Computed values

| formula | symmetry | case | experimental value | functional | remark | result |
|---|---|---|---|---|---|---|
| ScWN₃ | #40 | same cell size and shape as YWN₃ | - | r²SCAN | - | avg. NN distance rNN 1.928 Å; avg. NN distance at the Sc site (6 neighbors) 2.291 Å |
| V₃TiRh₂ | #99 | - | - | MS-B86bl | - | mean atomic volume 13.9 Å3/atom |
| BeAg₂SnS₄ | #82 | - | - | r²SCAN | - | electron effective mass m* 0.21 m_0 |
| SrCaSn2Te3S | Pm | - | - | r²SCAN | doubtful | polarization-averaged long-wavelength refractive index 2.996 |
| zinc blende AlSb | - | +1% uniaxial strain parallel to [110] | unstrained AlSb (F-43m): band gap 1.65 eV (indirect) | HSE | - | theoretical energy gap 1.71 eV |
| YGaN₂ | #156 | - | - | PBE0 | - | theoretical energy gap 2.71 eV |
| InGa₅BAs₇ | #160 | +3% [0001] uniaxial strain, lateral dimensions fixed | - | PET-OMAD-S+D3(BJ) (machine-learned potential) | - | ΔE vs. the undeformed cell 8.885 meV atom⁻¹; uniaxial stress (tension positive) 4.305 GPa |
| ordered LiMg₀.₅Zn₀.₅N | #160 | shear strain of +4.5% between the [112̄0] and [11̄00] directions | - | GGA-PBEsol | - | ε(0) 13.2 |
| alpha-PbO₂ | #60 | +1% uniaxial strain parallel to [100] | unstrained PbO2 (P42/mnm): highest zone-centre phonon 653 cm⁻¹ (Raman) | PET-OMAD-S+D3(BJ) (machine-learned potential) | without LO-TO splitting | highest phonon wavenumber at q = 0 (without LO–TO splitting) 598 cm-1 |
| SrPb₅Te₆ | #12 | +4.5% (010) biaxial strain | - | GGA-PBEsol | - | minimum optical phonon frequency ω_min at the Γ point (imaginary modes negative) -38.13 cm-1 |
| Li₂SnO₃ | #65 | +2.4% uniaxial strain parallel to [100] | - | PET-OMat-S (machine-learned potential) | - | minimum optical phonon frequency ω_min at the Γ point (imaginary modes negative) 201.8 cm-1 |
| ordered Ga₀.₅Al₀.₅As₀.₅Sb₀.₅ | #26 | +1% (100) biaxial strain | - | SCAN0 | - | mean atomic volume 25.7 Å3/atom |
| CsGeO₆I | #149 | - | - | PBEsol+D3(BJ) | - | electron effective mass m* 0.61 m_0 |
| SiF₃ | #225 | - | - | GGA-PBEsol | - | mean atomic volume 14.6 Å3/atom |
| BaIn₂S₂Se₂ | #66 | - | - | HSE | - | theoretical lowest direct bandgap 3.013 eV |
| Zr2Ni2Si | Immm | - | - | r²SCAN | - | mean atomic volume 15.4 Å3/atom |